| Formula | Space group | System | observed | Functional | Remark | Result |
|---|---|---|---|---|---|---|
| Zr3Se4Te2 | - | S substituting for Te in a sheet, 25% S | - | r2SCAN | - | ionization potential (IP) 5.47 eV |
| La8Ge3Se5 | R-3m | - | - | PBEsol | - | density of states within about 0.4 eV of the Fermi energy 0.343 states/eV per atom |
| Ag5ZnSb | P4/mmm | - | - | optB86b-vdW | - | density of states within about 0.4 eV of the Fermi energy 0.349 states/eV per atom |
| Ca2CoCuN2 | Pmmm | - | - | optPBE-vdW | - | highest spin magnetic moment among all atomic sites 1.031 Bohr magnetons |
| KGeF2Cl | P2_1/m | - | - | HISS | - | calculated VBM–CBM gap 5.14 eV |
| V5Ru6Zn | Cmmm | - | - | PET-MAD-S 1.6 (machine-learned potential) | - | bulk elastic modulus 199 GPa |
| YMoN3 | P2_1/m | (010) face, 7.3 Å thick | - | r2SCAN | - | γ_surf 1.23 J/m2 |
| Mg5NiZn4 | P4/mmm | (110) surface, 4.5 Å film | - | r2SCAN | doubtful: the cells may differ in a second way, such as a distortion that only some of them made, so their differences needn't come from the stated change | vacuum work function 3.70 eV |
| TiVAs | P4/nmm | - | - | PET-MAD-S 1.6 (machine-learned potential) | - | volume 14.8 Å3/atom |
| MoAs | P-6m2 | - | - | r2SCAN | - | density of states within about 0.4 eV of the Fermi energy 0.446 states/eV per atom |
| InGa4As2Sb3 | Cm | substitutional Se impurity at the Sb site (SeSb) (next to 4 Ga), 1/9 substitution | - | r2SCAN | - | cell parameter a 7.365 angstrom; lattice parameter b 21.29 angstrom; c-axis lattice parameter 4.276 angstrom; mean distance between the dopant and its 4 nearest neighbours 2.619 angstrom; relative change in mean atomic volume 0.008 % |
| HfAuAl | P-6m2 | (11-20) face, 8.8 Å thick | - | r2SCAN | - | mean nearest-neighbour distance 2.689 angstrom; separation of the film's two opposite outermost atomic planes 7.056 angstrom; separation of the closest pair of atoms 2.503 angstrom |
| RhNiCuZn | F-43m | (110) face, 4.1 Å thick | - | MACE-MPA-0 (machine-learned potential) | - | γ_surf 1.32 J/m2 |
| Zr2Ta3Ge4 | P2_1/c | - | - | HSE06 | - | density of states within about 0.4 eV of the Fermi energy 0.293 states/eV per atom |
| Y5SnS4 | I4/m | Se substituting for S, 1 in 12 | - | PBEsol | - | density of states within about 0.4 eV of the Fermi energy 0.386 states/eV per atom |
| Ag3In4Sn | P3m1 | substitutional Pb impurity at the Sn site (PbSn), 1/4 substitution | - | mBEEF | doubtful: it includes the strain energy of another functional's geometry | substitutional energy -0.04 eV |
| BaLa2Co | P-3m1 | - | - | PBEsol | - | bulk elastic modulus 22 GPa |
| LaCuGa3 | Fmm2 | - | LaCuGa3 (I4mm): volume = 19.17 Å³/atom (293 K, diffraction) | SG4 | - | volume 18.6 Å3/atom |
| Mg2CdZnTe4 | R3m | neutral Mg on the Cd site (MgCd), 32-atom supercell, referenced to the pure elements | - | r2SCAN | - | formation enthalpy -0.99 eV |
| KHfO3 | C2/c | (010) face, 11.4 Å thick | - | HSE12s | - | EA 1.91 eV |
| SrIrNiZn | R3m | (11-20) surface, 4.2 Å film | - | GAM | - | density of states within about 0.2 eV of the Fermi energy 0.761 states/eV per atom |
| Ti2FeCoSb2 | I-42d | (110) face, 8.3 Å thick | - | WC | - | density of states within about 0.2 eV of the Fermi energy 0.704 states/eV per atom; spin polarization ratio near the Fermi energy -25.16 %; highest spin magnetic moment among all atomic sites 1.645 Bohr magnetons |
| Au8InSn2 | C2/m | (001) surface, 19.3 Å film | - | PBEsol | doubtful: the cells may differ in a second way, such as a distortion that only some of them made, so their differences needn't come from the stated change | separation of the film's two opposite outermost atomic planes 19.05 angstrom |
| Ti4Mo3 | - | thin (10-11)-oriented layer, thickness ≈ 11 Å, indexed as {433} in the underlying cubic cell, Ta substituted for the outermost Ti | - | LDA | - | density of states within about 0.2 eV of the Fermi energy 1.509 states/eV per atom |
| Hf4SnC2Bi | P-6m2 | neutral Bi on the Sn site (BiSn), 32-atom supercell, referenced to the pure elements | - | HSE06 | doubtful: it includes the strain energy of another functional's geometry | formation enthalpy 0.67 eV |
| Hf4Zr3N7 | C2/m | neutral Zr vacancy (site 1 of 2), 42-atom cell | - | HSE06 | - | density of states within about 0.4 eV of the Fermi energy 0.244 states/eV per atom |
| TaSi2C3 | Cm | neutral Ta on the Si site (TaSi) (site 3 of 4), calculated in a cell of 36 atoms | - | r2SCAN+SOC | - | density of states within about 0.4 eV of the Fermi energy 0.219 states/eV per atom |
| SnPtSe4 | C2/m | - | - | r2SCAN+D3(BJ)-ATM | - | calculated widest band gap in the vicinity of the Fermi level 0.807 eV; calculated occupied-unoccupied gap 0.807 eV |
| Ti2WSi2 | P4/mbm | neutral W vacancy defect (VW), calculated in a cell of 30 atoms | - | HISS | - | density of states within about 0.4 eV of the Fermi energy 0.329 states/eV per atom |
| LiCu3MnSe4 | P-43m | substitutional Bi impurity at the Mn site (BiMn), 1/4 substitution | - | LDA | doubtful: it includes the strain energy of another functional's geometry | substitutional energy 2.13 eV |
| Hf3TiC4 | Pmmm | neutral Ti vacancy defect (VTi), 32-atom supercell, referenced to the pure elements | - | PBEsol | - | formation enthalpy 8.86 eV |
| Ag2ZnCl4 | I-4 | - | - | LDA | doubtful: it includes the strain energy of another functional's geometry | formation energy -0.83 eV per atom |